formula, space group, case, functional, remark, calculated band gap [eV], measured
K₂Na₂TiTe₄, "C222, #21", -, hybrid DFT (HSE06), -, 2.2, -
CaLa2Ir, R3m, at 6 GPa, hybrid DFT (HSE06), -, 0.0, -
RbBa₂TaO₅, "Immm, #71", -, DSH, -, 6.2, -
CdHBr, "P1, #1", -, MGGAC, -, 2.6, -
Na2Pd3O4, Immm, +2% uniaxial strain along [001], DD-RSH-CAM, -, 2.7, -
MgPb₂Zn₂Se₅, "I4̄m2, #119", -, vdW-DF3-opt2, -, 0.4, -
zinc-blende GaP, F-43m, -, hybrid DFT (HSE06), -, 2.3, band gap = 2.26 eV (300 K)
ordered Mg₀.₅Zn₀.₅Lu, "Fm3̄m, #225", -, hybrid DFT (HSE06), -, 0.0, -
stibnite Sb2S3, Pnma, -, HSE06+D3(BJ), -, 1.8, band gap = 1.72 eV (stibnite)
Zn2SeTe, P-4m2, -, DFT (PBEsol), -, 0.9, "ZnSe0.5Te0.5 (alloy, F-43m): band gap = 2.12 eV"
LaBiO₂Te, "I4mm, #107", -, hybrid DFT (HSE06), -, 1.4, -
AuAsO₂, "P2₁/m, #11", -0.8% biaxial strain parallel to (001), hybrid DFT (HSE06), -, 2.4, -
LuAP, "R3̄c, #167", -, hybrid DFT (HSE06), -, 6.9, -
HfPtSi, "F4̄3m, #216", -, WC, -, 1.3, -
Lu₂SbTe, "R3m, #160", -, mBEEF, doubtful: the cell isn't fully relaxed, 0.0, -
silicon ditelluride, "I4̄2d, #122", -, DFT (LDA), doubtful: it relaxed to a cell whose proportions differ from the given one's by over 8%, 0.5, -
Rb₂SnF₂Cl₄, "C2/m, #12", -, hybrid DFT (HSE06), -, 5.0, -
NiAu, "P4/nmm, #129", at 4 GPa, DFT (LDA), -, 0.0, -
SrPt₄Ag, "F4̄3m, #216", in the unit cell of CaPt₄Ag, N12-SX, -, 0.0, -
K₂LuAlO₄, "P2/m, #10", -, DD-RSH-CAM, -, 6.8, -
RbMgSbCl₆, "P312, #149", -, DFT (r2SCAN), -, 3.8, -
In2Al2N3As, Cm, -, BEEF-vdW, -, 0.0, -
Mg2AsP7, P1, +2% biaxial strain in the (001) plane, PBEsol0+SOC, -, 1.7, -
MnCo, "Pmma, #51", -, optB88-vdW, -, 0.0, -